[DFT-PBEsol] ZnMgSSe in P3m1, No. 156: harmonic mean of the directional hole effective masses = 0.498 m0
[GW (G₀W₀@PBE)] NbNaO3 in Amm2, No. 38: theoretical energy band gap = 3.42 eV; vs measured: NbNaO3 (Pbcm): band gap 3.48 eV
[PET-MAD-S 1.6 (machine-learned potential)] pyrochlore Pb2Ta2O7 in Fd-3m: atomic volume = 14.0 A^3/atom
[DFT-PBE] 2H-GaCuO2 in P6_3/mmc, No. 194, +3% equibiaxial strain in (0001), other strain components zero: theoretical energy band gap = 0.52 eV; vs measured: unstrained GaCuO2 (phase not stated): optical gap 3.6 eV (direct absorption edge, at F and L points)
[DFT-PBEsol] PtCo2Fe3 in P4/mmm, No. 123: crystal density = 11.20 g/cm3, ⟨dNN⟩ = 2.465 Å, unit cell dimension a = 2.722 Å, unit cell dimension c = 9.621 Å, ⟨dNN⟩ (Pt site, 14-fold coordination) = 2.782 Å
[PBE+D3(BJ)] Hf2SSe3 in P-3m1, No. 164, ordering with P-3m1 symmetry, 12% of pairs unlike: theoretical energy band gap = 0.26 eV; vs measured: Hf2SSe3 (alloy, P-3m1): band gap 1.35 eV (300 K, optical absorption edge)
[DFT-PBE] SnSiGe2 in R-3m, No. 166, +0.75% (0001) biaxial strain: near-Fermi-level density of states (DOS, window half-width ≈ 0.2 eV) = 0.181 states/eV per atom, strain energy per atom = 0.908 meV/atom, mean in-plane stress (negative in compression) = 0.766 GPa
[PET-OMat-S (machine-learned potential)] GaScY2N4 in R-3m, No. 166: min. optical phonon freq. at Γ (imag. as negative) = 60.71 cm^-1
[GW (G₀W₀@PBE)] Ti3HfO8 in P-42m, No. 111: theoretical energy band gap = 3.99 eV
[DFT-r2SCAN] Al6Ta3Hf3C10 in P3m1, No. 156, P = 10 GPa: unit cell dimension a = 3.246 Å, unit cell dimension c = 26.53 Å, crystal density = 9.331 g/cm3, ⟨dNN⟩ = 2.069 Å, ⟨dNN⟩ (Ta site, 6-fold coordination) = 2.290 Å
[PET-OMAD-S (machine-learned potential)] Sn4Ge7Si in P3m1, No. 156, -0.8% (0001) biaxial strain: atomic volume = 26.0 A^3/atom
[GLLB-SC] TiO2 in P4_2/nmc, No. 137, using the HfO2 cell parameters: theoretical energy band gap = 3.57 eV; vs measured: unstrained TiO2 (anatase, I41/amd): band gap 3.2 eV (bulk)
[Stillinger-Weber (force field)] Hg5SeTe4 in Cm, No. 8, +1% equibiaxial strain in (001), other strain components zero: strain energy per atom = 1.898 meV/atom, mean in-plane stress (negative in compression) = 0.932 GPa
[DFT-PBE] HfSi2O6 in C222, No. 21: theoretical energy band gap = 5.03 eV
[DFT-PBEsol] alpha-GaN: theoretical energy band gap = 1.66 eV; vs measured: band gap 3.39 eV (300 K)
[DFT-HSE06] rocksalt AlSb: theoretical energy band gap = 0.00 eV; vs measured: AlSb (F-43m): band gap 1.6 eV (300 K)
[DFT (LDA)] NiRuSi2 in P2_1, No. 4, +1.6% (100) biaxial strain: maximum first-shell bond length around silicon = 2.949 Å, lattice strain perpendicular to the (100) planes = -1.431 %
[DFT-PBE] paraelectric NbLiO3 in R-3c, No. 167, +0.5% (11-20) biaxial strain: atomic volume = 10.9 A^3/atom; vs measured: unstrained NbLiO3 (R-3c): volume 10.29 Å³/atom (diffraction)
[r2SCAN+D3(BJ)] AlGaBN3 in Cm, No. 8: unit cell dimension a = 10.49 Å, lattice constant b = 2.811 Å, unit cell dimension c = 8.687 Å, crystal density = 4.474 g/cm3, ⟨dNN⟩ = 1.707 Å, lattice parameter β (conventional cell) = 119.9 °
[PET-OMat-S (machine-learned potential)] SnMgAg2Y2 in P3m1, No. 156: E_form = -0.38 eV/atom
[Tersoff (force field)] Ge7Si in P3m1, No. 156, +1% (0001) biaxial strain: min. optical phonon freq. at Γ (imag. as negative) = 73.21 cm^-1
[PET-OMat-S (machine-learned potential)] alpha-Al2O3, P = 3 GPa: atomic volume = 8.6 A^3/atom; vs measured: Al2O3 (R-3c) at ambient pressure: volume 8.47 Å³/atom (diffraction)
[DFT (LDA)] Ni2CoSi6 in Immm, No. 71: near-Fermi-level density of states (DOS, window half-width ≈ 0.2 eV) = 0.152 states/eV per atom
[DFT (LDA)] AlAuC2O6 in R-3, No. 148: atomic volume = 10.0 A^3/atom
[WC] cubic perovskite AlYO3, P = 15 GPa: theoretical lowest direct band-gap energy E_dir = 3.462 eV
[EAM (force field)] Ti3Pt2CuAl6 in Imm2, +3% biaxial strain in the (010) plane: strain energy per atom = 7.747 meV/atom, mean in-plane stress (negative in compression) = 2.223 GPa
[HSE06@PBE] W2MoS3Se3, sheet, +1.2% uniaxial strain in its plane, at right angles to a shortest lattice vector: theoretical lowest direct band-gap energy E_dir = 2.278 eV
[DFT-HSE06] ZrGeO4 in I-4m2: theoretical energy band gap = 4.77 eV
[DFT-PBEsol] Hf2PbSrO6 in P4/mmm, No. 123: isotropic shear modulus μ (Hill approximation) = 95.36 GPa, Young's modulus E in the Hill approximation = 241.8 GPa, elastic tensor component C11 = 353.3 GPa, elastic tensor component C12 = 83.50 GPa, elastic tensor component C13 = 82.94 GPa
[DFT-r2SCAN] CuInCs2O2 in C2/m, No. 12: atomic volume = 30.9 A^3/atom
[DFT-PBE] PdPtTi2Si4 in Pm, No. 6, -2.4% (100) biaxial strain: atomic volume = 15.7 A^3/atom
[MACE-MPA-0 (machine-learned potential)] SiZr2TiO8 in P-4m2: min. optical phonon freq. at Γ (imag. as negative) = -169.1 cm^-1